Computed values

Q: What does PBE give for Sr2ZrHfO6 [#127]?
A: The volume per atom is 14.1 Å3/atom.

Q: What does SevenNet-0 (machine-learned potential) give for cubic CsPbCl3 [#221]?
A: The volume per atom is 37.8 Å3/atom.
In the lab, it shows a volume of 35.22 Å³/atom (diffraction).

Task: estimate the PBEsol result for MgZn4Se3Te2 [R3m].
Answer: volume per atom 25.4 Å3/atom

Q: What does GFN1-xTB (tight binding) give for Ge3Si2 [#160] ((0001) in-plane biaxial strain of -2.4%)?
A: The volume per atom is 22.6 Å3/atom.

Task: estimate the LDA result for simple cubic Si.
Answer: volume per atom 15.6 Å3/atom
As measured, Si (Fd-3m) has a volume of 20.02 Å³/atom (300 K, diffraction).

Task: estimate the rev-vdW-DF2 result for altaite (PbTe) ((110) in-plane biaxial strain of -1.5%).
Answer: volume per atom 35.3 Å3/atom
In experiments on unstrained PbTe (Fm-3m), the volume is 33.60 Å³/atom (diffraction).

Task: estimate the r2SCAN result for VTa2NbN4 [P3m1] (at 1.5 GPa).
Answer: volume per atom 12.3 Å3/atom

Q: What does PET-OMAD-S (machine-learned potential) give for TiSi [#65] ((001) in-plane biaxial strain of -1.5%)?
A: The volume per atom is 13.8 Å3/atom.